crystal  space group  case  theory  remark  result  observed
2H-SiC  P63mc  -1.5% uniaxial strain along [0001]  WC  -  volume 10.3 Å³ per atom  unstrained SiC (P63mc): volume 10.34 Å³/atom (diffraction)
GaN  -  in the AlN lattice  DFT-LDA  -  shear modulus (Hill average) 108.6 GPa; Young's modulus (Hill average) 290.7 GPa; elastic constant C11 456.8 GPa; elastic constant C12 241.3 GPa; elastic constant C13 202.6 GPa  unstrained GaN (P63mc): Young's modulus 294 GPa; unstrained GaN (hexagonal, P63mc): shear modulus 121 GPa (Voigt average of measured single-crystal stiffnesses); unstrained GaN (wurtzite, P63mc): C11 374 GPa, C12 145 GPa (single crystal, bulk), C13 106 GPa (single crystal, bulk)
ScGa2AlN4  Pm  -  PET-OMAD-S+D3(BJ) (machine-learned potential)  -  shear modulus (Hill average) 78.07 GPa; Young's modulus (Hill average) 204.3 GPa  -
Sn2NF  Pmn21, orthorhombic  -3% strain along the [100] axis, no transverse cell relaxation  rev-vdW-DF2  -  mean distance to the nearest neighbour 2.240 Å; shortest distance from F to its first shell of neighbours 2.316 Å; longest distance from F to its first shell of neighbours 2.316 Å  -
ilmenite-type ZnSnO3  R-3, rhombohedral  -  PBE+D3  doubtful: it includes the strain energy of another functional's geometry  energy of formation -1.63 eV per atom  -
fluorite CdF2  -  in the CaF2 lattice  PBE+D3  -  static permittivity 9.1  unstrained CdF2 (fluorite, Fm-3m): static permittivity 8.49 (298 K)
WPt  P4/mmm, tetragonal  uniaxially strained by -3% along [110]  optB88-vdW  -  volume 15.5 Å³ per atom  -
GaAl2PAs2  P3m1, trigonal  P = 0.5 GPa  HSE06@PBE  -  calculated band gap 1.92 eV  -
MoSi2-type Au2Al  I4/mmm, tetragonal  uniaxially strained by -2% along [001]  GGA-PBEsol  without LO-TO splitting  top optical phonon 198 cm⁻¹  -
Fe2GaN  P21, monoclinic  (010)-plane biaxial strain: +3%  GGA-PBEsol  -  longest distance from Ga to its first shell of neighbours 2.183 Å; strain normal to the (010) plane -2.986 %  -
Ti2Cl3I3  Pm, monoclinic  uniaxially strained by +2.25% along [010]  vdW-DF-cx  -  largest spin moment on one atom 0.000 μB; energy relative to the unstrained cell 2.315 meV/atom; uniaxial stress, positive in tension 1.284 GPa  -
3C-AlN  -  uniaxially strained by +0.8% along [111]  MACE-MPA-0 (machine-learned potential)  -  volume 10.8 Å³ per atom  unstrained AlN (P63mc): volume 10.43 Å³/atom (diffraction)
KI  Fm-3m, cubic  uniaxially strained by -0.5% along [110]  GGA-PBEsol  -  static permittivity 5.4  unstrained KI (Fm-3m): static permittivity 5 (single crystal, 293 K, at 1 MHz)
LaMn2Ag3  P6/mmm, hexagonal  -  r²SCAN  doubtful: it includes the strain energy of another functional's geometry  energy of formation -0.05 eV per atom  -
AlNbO4  Cmmm, orthorhombic  uniaxially strained by +1% along [001]  HSE06@PBE  -  calculated smallest direct gap 3.508 eV  -
GeCO4  Cc, monoclinic  -  GGA-PBE  -  mean distance from the Ge site to its 5 nearest neighbours 1.952 Å  -
alpha-Ge3N4  -  uniaxially strained by +1.2% along [0001]  GGA-PBEsol  doubtful  hole mass (harmonic mean over directions) 1.409 m_e  -
Y6AlC2Pb  P4/mmm  -  PET-OMAD-S (machine-learned potential)  -  bulk modulus 79 GPa  -
ReTaAs3  Cm, monoclinic  -  GGA-PBEsol  -  volume 17.3 Å³ per atom  -
Mn3S2Te  P3m1, trigonal  -  r²SCAN  not the ground state  net moment 2.49 μB per atom  -
Pb2ZrHfO6  P4mm  +0.5% biaxial strain in the (001) plane  GGA-PBE  -  strain normal to the (001) plane -0.513 %  -
ZrCl4  P2/c, monoclinic  -  HSE06@PBE  -  calculated smallest direct gap 5.193 eV  -
TaGaP  P-62m, hexagonal  -  SCAN  -  density of states within about 0.2 eV of the Fermi level 0.418 states/eV per atom  -
Sb3B5N8  P3m1, trigonal  -  PBE+D3(BJ)  -  density 4.709 g/cm³; mean distance to the nearest neighbour 1.783 Å; lattice constant a 2.754 Å; lattice constant c 28.54 Å; mean distance from the Sb site to its first shell of neighbours 2.155 Å  -